DFT results

Crystal  Space group  System  measured  Theory  Remark  Result
AlGaN5Sc3  Cm  -  -  PET-OMAD-S (machine-learned potential)  without LO-TO splitting  top zone-centre optical mode 655 cm^-1
CoRh  P-6m2  lattice fixed to that of CoFe  -  PBEsol  -  net magnetic moment μ 0.66 μB per atom
Au3CsO2  P-3m1  (10-10) plane strained biaxially by -2.25%  -  PBE  -  out-of-plane strain ε⊥ for the (10-10) orientation 2.291 %
CaBe2CS  P3m1  +3.6% biaxial strain in the (0001) plane  -  PBE  -  static dielectric constant ε0 16.3
Ru2TaTi  P4/mmm  -  -  PBE  -  D_calc 11.72 g/cm^3; ⟨dNN⟩ 2.690 Å; lattice parameter along the a axis 3.097 Å; c 6.364 Å; mean distance between the tantalum site and the 14 closest atoms 2.907 Å
Ba2O9SrTi3  Cmmm  at p = 5 GPa  -  r²SCAN  -  cell volume per atom 12.2 A^3/atom
BaSr2Hf3O9  P-3m1  -  -  MACE-MPA-0 (machine-learned potential)  -  K0 162 GPa
Hf2LaNaO6  I-42m  -  -  PBEsol  -  D_calc 7.814 g/cm^3; ⟨dNN⟩ 2.155 Å; lattice parameter along the a axis 5.633 Å; c 8.236 Å; mean distance between the hafnium site and the 6 closest atoms 2.061 Å
stannite CdCu2Se4Sn  -  (001) plane strained biaxially by -1.6%  -  PBEsol  -  lowest zone-center optical phonon frequency (negative if imaginary) 44.95 cm^-1
SrIBr  P4/nmm  at 1.5 GPa  SrIBr (Pnma) at ambient pressure: optical gap = 5.7 eV (78 K)  HSE06+D3(BJ)  -  calculated direct gap Eg,dir 4.132 eV
thiospinel CuIr2S4  -  (001) plane strained biaxially by -4.5%  -  PET-OMAD-S (machine-learned potential)  -  E_strained − E_unstrained 43.42 meV atom⁻¹; mean in-plane stress σ∥ (positive = tensile) -9.670 GPa
CdS4Zn3  P3m1  -  Cd0.25Zn0.75S (alloy, P63mc): band gap = 3.2 eV (film, optical absorption)  PBE0@PBE  -  calculated direct gap Eg,dir 3.365 eV
Al2AsSb  R3m  -  -  PBEsol  -  lattice parameter along the a axis 4.188 Å; c 20.58 Å; D_calc 3.994 g/cm^3; ⟨dNN⟩ 2.518 Å
Al5Cu3HgMn3  P4mm  -  -  PBE  -  calculated band-gap energy 0.00 eV
V2TaMoO8  Cmmm  -  -  PBE  -  calculated band-gap energy 0.00 eV
La2O3  P-4m2  -  -  r²SCAN  -  G_Hill 37.41 GPa; Young's modulus (Voigt–Reuss–Hill average) 99.38 GPa; elastic constant C11 166.4 GPa; elastic constant C12 76.40 GPa; elastic constant C13 55.22 GPa